Calculated properties

Formula  Space group  System  experiment  Theory  Remark  Result
magnesia  -  sheared by +3% between the [001] and [110] axes  unstrained MgO (Fm-3m): refractive index 1.7 (approximate)  HSE06+BSE  -  n at 589 nm including e–h interaction 1.853
rhombohedral CaCuF₆  R3̄  -  -  GGA-PBEsol  -  lowest optical-branch frequency at the BZ center (negative for an imaginary mode) 105.0 cm-1
orthorhombic TiIrRhPt  Pmmm  uniaxially strained by +3% along [100]  -  r²SCAN  -  a-axis length 3.924 Å; lattice parameter b 3.826 Å; unit-cell parameter c 3.868 Å; density ρ 15.38 g/cm3; nearest-neighbor distance averaged over all atoms 2.721 Å; minimum first-shell coordination distance d_min of Pt 2.721 Å
monoclinic CaMg₃Se₄  Cm  uniaxially strained by -3.6% along [010]  -  vdW-DF-cx  -  calculated direct band gap 2.692 eV
HfSSe  P3m1  -  -  HSE06+D3(BJ)  -  calculated bandgap 0.84 eV
tetragonal silver gallium diselenide  P4̄m2  uniaxially strained by +2.4% along [110]  -  WC  -  strain energy Es 1.240 meV per atom; uniaxial stress σ (positive in tension) 0.709 GPa
CsCl-type RuSi  Pm-3m  -  a = 2.9 Å (α, CsCl type), density 8.5 g/cm³ (β, B2)  r²SCAN  -  a-axis length 2.913 Å; density ρ 8.676 g/cm3; nearest-neighbor distance averaged over all atoms 2.523 Å; minimum first-shell coordination distance d_min of Si 2.523 Å; longest Si bond length in the first coordination shell 2.523 Å
BaZnO2  P3121  -3% uniaxial strain along [1-100], other dimensions held  -  rigid-ion Morse (force field)  -  lowest optical-branch frequency at the BZ center (negative for an imaginary mode) 90.06 cm-1
rhombohedral lanthanum orthoferrite  -  -  LaFeO3 (Pnma): volume 12.11 Å³/atom (diffraction)  r²SCAN  -  volume 12.2 A^3/atom
CeSnO4  P4/mmm  -1.5% biaxial strain in the (001) plane  -  GGA-PBEsol  -  strain energy Es 8.003 meV per atom; ⟨σ∥⟩ (tension positive) -6.850 GPa
triclinic AlAsS₃Se  P1  -  -  MGGAC  doubtful  directionally averaged hole effective mass (harmonic mean) 1.432 m_0
Sr3V2O6  I4/mmm  -  -  HSE  -  net magnetization 0.36 μ_B/atom
1T-NbTe2  P-3m1  -  NbTe2 (monoclinic distorted 1T, C2/m): highest zone-centre phonon 254.1 cm⁻¹ (Raman spectroscopy)  BEEF-vdW  without LO-TO splitting  top zone-centre optical mode 254 cm-1
tetragonal AgIn₂  P4/mmm  -  AgIn2 (C16, I4/mcm): band gap 0 eV (a metal, no gap)  HSE  -  calculated bandgap 0.00 eV
monoclinic Nb₄AsP₃  C2  +1.5% (001) biaxial strain  -  r²SCAN  -  lowest optical-branch frequency at the BZ center (negative for an imaginary mode) 147.2 cm-1
hexagonal Mg₃Sr₃As₄P₂  P6̄2m  -  -  r²SCAN  -  formation energy per atom -0.91 eV atom⁻¹
monoclinic CaPdO₃  C2/m  -  -  r²SCAN  -  lowest optical-branch frequency at the BZ center (negative for an imaginary mode) -96.90 cm-1; mean high-frequency relative permittivity 5.752; polarization-averaged long-wavelength refractive index 2.398
SrTi2N3  Immm  -  -  r²SCAN  -  calculated bandgap 0.00 eV
L12-ordered Ni₃Co  -  +2.4% (001) biaxial strain  -  MEAM (force field)  -  strain energy Es 9.173 meV per atom; ⟨σ∥⟩ (tension positive) 5.410 GPa
orthorhombic Cu₂GeSTe₂  Imm2  -  -  r²SCAN  without LO-TO splitting  top zone-centre optical mode 282 cm-1
rhombohedral CaNi₄O₈  R3̄m  uniaxially strained by -1% along [0001]  -  rev-vdW-DF2+U  -  maximum spin magnetic moment on a single atom 1.730 μB
cubic MgZrIrTl  F4̄3m  -  -  SG4  -  formation energy per atom -0.29 eV atom⁻¹
LaFeF6  Fm-3m  -  -  PBEsol+U  doubtful  directionally averaged hole effective mass (harmonic mean) 1.227 m_0
trigonal Zn₄STe₃  P3m1  -  -  PBEsol+D3(BJ)  -  calculated bandgap 0.45 eV
tetragonal Be₅S₄Te  I4̄m2  -  -  HSE  -  calculated bandgap 2.24 eV
MnAu2Ga  Fm-3m  -  -  LDA  -  net magnetization 0.91 μ_B/atom
tetragonal CoNi₂Ga  P4/mmm  uniaxially strained by -1% along [001]  -  r2SCAN+rVV10  -  net magnetization 0.55 μ_B/atom
rhombohedral TiTa₄  R3̄m  -2.4% (0001) biaxial strain  -  LDA  -  DOS near EF (about ±0.2 eV) 1.545 states/eV per atom; strain energy Es 16.85 meV per atom; ⟨σ∥⟩ (tension positive) -6.471 GPa
V2Ag2C  R-3m  -  -  PET-OMat-S (machine-learned potential)  without LO-TO splitting  top zone-centre optical mode 691 cm-1
monoclinic Ni₄CdSb  C2/m  -  -  optB86b-vdW  doubtful: it includes the strain energy of another functional's geometry  formation energy per atom 0.02 eV atom⁻¹
orthorhombic Fe₂Pd₄CuPt  Cmmm  -  -  r²SCAN  -  formation energy per atom -0.17 eV atom⁻¹
rhombohedral scandium sesquisulfide  R3̄  1.5 GPa  Sc2S3 (Fddd) at ambient pressure: band gap 2.8 eV  HSE  -  calculated bandgap 2.40 eV